orthorhombic Ni₆Pd [#71] by MEAM (force field) => bulk modulus B 187 GPa
orthorhombic GaInPSb [#25], +2.4% isotropic strain within the (100) plane by SevenNet-0 (machine-learned potential) => E_strain 7.056 meV per atom, average in-plane normal stress (+ tensile, − compressive) 1.621 GPa
orthorhombic ZnCdSeTe [#25], +2% equibiaxial strain in (001), other strain components zero by DFT-LDA (remark: without LO-TO splitting) => highest Γ-point phonon frequency 180 cm⁻¹
rock-salt PbTe [#225], under uniaxial strain of -2% in the [001] direction by revPBE => average volume per atom 35.5 Å³/atom; vs experiment: unstrained PbTe (Fm-3m): volume = 33.73 Å³/atom (diffraction)
trigonal GeHfCSn [#156] by r²SCAN => mass per unit volume 8.110 g/cm^3, mean NN distance 2.256 Å, a 3.417 Å, unit-cell edge length c 7.730 Å, mean first-shell distance at the Hf site 2.103 Å
NaNbSe2 [P63/mmc], -2.4% biaxial strain in the (0001) plane by PBE0@PBE => calculated band gap 1.52 eV
InGaN2 [P-4m2], +1% uniaxial strain along [110] by GGA-PBEsol => average volume per atom 13.4 Å³/atom
tetragonal ZrHfGe₂O₈ [#82], +1% isotropic strain within the (001) plane by AM05 => calculated band gap 3.64 eV
trigonal Sc₃Ga₅BAl₃N₁₂ [#157], -3% isotropic strain within the (10-10) plane by GGA-PBEsol => average volume per atom 10.9 Å³/atom
InCrO3 [R3c] by HSE => largest on-site spin moment 2.920 μ_B; vs experiment: InCrO3 (Pnma): ordered moment = 2.5 μB (for Cr, 1.5 K, neutron powder diffraction)
tetragonal TiZrBa₂O₆ [#123], under uniaxial strain of -2% in the [110] direction by rigid-ion Morse (force field) => E_strain 4.409 meV per atom, σ (uniaxial, tension positive) -5.138 GPa
triclinic TiMgS₃ [#1] by r²SCAN => average volume per atom 20.0 Å³/atom
ordered In₀.₅Ga₀.₅Se, nanosheet, uniaxially strained in-plane by -0.8%, normal to a shortest lattice vector by PET-OMat-S (machine-learned potential) (remark: without LO-TO splitting) => highest Γ-point phonon frequency 254 cm⁻¹
8H-SiC, under uniaxial strain of -1.5% in the [0001] direction by r2SCAN+D3(BJ) => m_e* 0.38 mₑ; vs experiment: unstrained SiC (6H, P63mc): electron mass = 0.69 m_e
SnGe [F-43m] by GGA-PBE => average volume per atom 29.9 Å³/atom
K4PtNiH4 [P4/mmm], -3% uniaxial strain along [110] by MACE-MPA-0+D3(BJ) (machine-learned potential) => E_strain 1.948 meV per atom, σ (uniaxial, tension positive) -1.076 GPa
orthorhombic CuNi₃Co₄ [#47] by r2SCAN+rVV10 => net magnetic moment μ 1.19 μB/atom
Zn₂NBr, nanosheet, fixed Zn₂NCl cell by WC (remark: doubtful) => conduction band minimum below the vacuum level 3.60 eV
tetragonal HfTiCN [#123] by GGA-PBE (remark: without LO-TO splitting) => highest Γ-point phonon frequency 598 cm⁻¹
CsHfF3 [Pm-3m] by r²SCAN => average volume per atom 17.1 Å³/atom
LuCdGe [P63mc] by AM05 (remark: doubtful) => density of states within about 0.2 eV of the Fermi energy 0.366 states/eV per atom
orthorhombic PVO₄ [#65], -2.4% isotropic strain within the (001) plane by PET-OMat-S (machine-learned potential) => average volume per atom 8.9 Å³/atom; vs experiment: unstrained PVO4 (Cmcm): volume = 10.65 Å³/atom (diffraction)
rhombohedral ordered Hg₀.₅Zn₀.₅S [#160], -2.4% equibiaxial strain in (11-20), other strain components zero by GGA-PBEsol => mean NN distance 2.337 Å, shortest center-to-vertex distance in the Zn coordination polyhedron 2.272 Å, maximum distance from Zn to its first-shell neighbors 2.347 Å
CdMnTe2 [P-3m1], -1% uniaxial strain along [0001] by MACE-MPA-0 (machine-learned potential) => E_strain 0.342 meV per atom, σ (uniaxial, tension positive) -0.409 GPa